Sn2Rh2Sr (space group P4/nmm)
functional: PBEsol+SOC
a-axis plasma energy: 4.1 eV
ωp (E ∥ c): 2.3 eV

Zn12Y (space group I4/mmm)
functional: r²SCAN
a-axis plasma energy: 5.1 eV
ωp (E ∥ c): 7.2 eV

tetratin triphosphide (space group R-3m)
functional: r²SCAN
plasma energy ħω_p: 4.8 eV
root-mean-square Fermi velocity: 0.87 ×10⁶ m/s
total density of states at EF (spin up + spin down): 0.27 per eV per atom
electron–phonon coupling constant λ: 0.44
transport e-ph coupling strength (λtr): 0.44
phonon energy at 50% of the integrated transport EPC strength λtr: 21 meV

Hf5Si3 (space group P63/mcm)
functional: r²SCAN
plasma energy ħω_p: 3.0 eV
root-mean-square Fermi velocity: 0.43 ×10⁶ m/s
total density of states at EF (spin up + spin down): 0.35 per eV per atom
electron–phonon coupling constant λ: 0.28
transport e-ph coupling strength (λtr): 0.30
phonon energy at 50% of the integrated transport EPC strength λtr: 14 meV

Rh3La2Si5 (space group Ibam)
functional: r²SCAN
plasma energy ħω_p: 2.6 eV
root-mean-square Fermi velocity: 0.31 ×10⁶ m/s
electron–phonon coupling-weighted log-average phonon energy ħω_log: 16 meV
λ-weighted rms phonon frequency √⟨ω²⟩: 22 meV
EPC constant λ × second moment of the phonon energy ⟨ω²⟩: 310 meV²
phonon energy ħω where cumulative λ(ω) reaches λ/2: 15 meV

Al7Au3Pr (space group R-3c)
functional: r²SCAN
plasma energy ħω_p: 3.6 eV
root-mean-square Fermi velocity: 0.72 ×10⁶ m/s
electron–phonon coupling-weighted log-average phonon energy ħω_log: 19 meV
λ-weighted rms phonon frequency √⟨ω²⟩: 25 meV
EPC constant λ × second moment of the phonon energy ⟨ω²⟩: 120 meV²
phonon energy ħω where cumulative λ(ω) reaches λ/2: 19 meV

HfCuSiAs (space group P4/nmm)
functional: r²SCAN
a-axis plasma energy: 4.1 eV
ωp (E ∥ c): 2.0 eV

dipalladium silicide (space group Pnma)
functional: r²SCAN
plasma energy ħω_p: 4.3 eV
root-mean-square Fermi velocity: 0.73 ×10⁶ m/s
electron–phonon coupling-weighted log-average phonon energy ħω_log: 12 meV
λ-weighted rms phonon frequency √⟨ω²⟩: 19 meV
EPC constant λ × second moment of the phonon energy ⟨ω²⟩: 110 meV²
phonon energy ħω where cumulative λ(ω) reaches λ/2: 11 meV
expt.: Pd2Si (P-62m): plasma energy = 2.8 eV (Drude fit to optical constants)

rock-salt HfN (space group Fm-3m)
functional: PBEsol+SOC
plasma energy ħω_p: 9.2 eV
root-mean-square Fermi velocity: 1.11 ×10⁶ m/s
total density of states at EF (spin up + spin down): 0.30 per eV per atom
electron–phonon coupling constant λ: 0.72
transport e-ph coupling strength (λtr): 0.95
phonon energy at 50% of the integrated transport EPC strength λtr: 19 meV
expt.: HfN (Fm-3m): plasma energy = 8.09 eV (film, 295 K, Drude-Lorentz fit to published optical spectra)

ZnPdY (space group P-62m)
functional: r²SCAN
plasma energy ħω_p: 3.8 eV
root-mean-square Fermi velocity: 0.38 ×10⁶ m/s
total density of states at EF (spin up + spin down): 0.75 per eV per atom
electron–phonon coupling constant λ: 0.68
transport e-ph coupling strength (λtr): 0.72
phonon energy at 50% of the integrated transport EPC strength λtr: 12 meV

Ca2YAg3 (space group P4/mmm)
functional: r²SCAN
plasma energy ħω_p: 4.9 eV
root-mean-square Fermi velocity: 0.56 ×10⁶ m/s
electron–phonon coupling-weighted log-average phonon energy ħω_log: 9.4 meV
λ-weighted rms phonon frequency √⟨ω²⟩: 12 meV
EPC constant λ × second moment of the phonon energy ⟨ω²⟩: 55 meV²
phonon energy ħω where cumulative λ(ω) reaches λ/2: 8.5 meV

NiCo3 (space group Pm-3m)
functional: GGA-PBEsol
majority-spin plasma energy: 5.4 eV
majority-spin electronic density of states N_↑(EF): 0.15 per eV per atom
EPC constant λ (majority spin): 0.062
transport e-ph coupling strength of majority-spin electrons: 0.061
ħω_p (minority spin): 4.1 eV
N(EF) for minority spin: 1.07 per eV per atom

In8Ag4Sr (space group I4/mmm)
functional: r²SCAN
plasma energy ħω_p: 5.3 eV
root-mean-square Fermi velocity: 0.89 ×10⁶ m/s
total density of states at EF (spin up + spin down): 0.31 per eV per atom
electron–phonon coupling constant λ: 0.55
transport e-ph coupling strength (λtr): 0.55
phonon energy at 50% of the integrated transport EPC strength λtr: 6.9 meV

BaSrPd2In4 (space group Amm2)
functional: r²SCAN
plasma energy ħω_p: 3.9 eV
root-mean-square Fermi velocity: 0.63 ×10⁶ m/s
total density of states at EF (spin up + spin down): 0.38 per eV per atom
electron–phonon coupling constant λ: 0.34
transport e-ph coupling strength (λtr): 0.34
phonon energy at 50% of the integrated transport EPC strength λtr: 9.3 meV

Pt2MgCa2 (space group Immm)
functional: r²SCAN
a-axis plasma energy: 5.3 eV
b-axis plasma energy: 5.5 eV
ωp (E ∥ c): 4.2 eV

CrB-type RhTh
functional: r²SCAN
plasma energy ħω_p: 5.5 eV
root-mean-square Fermi velocity: 0.66 ×10⁶ m/s
electron–phonon coupling-weighted log-average phonon energy ħω_log: 8.9 meV
λ-weighted rms phonon frequency √⟨ω²⟩: 11 meV
EPC constant λ × second moment of the phonon energy ⟨ω²⟩: 41 meV²
phonon energy ħω where cumulative λ(ω) reaches λ/2: 9.4 meV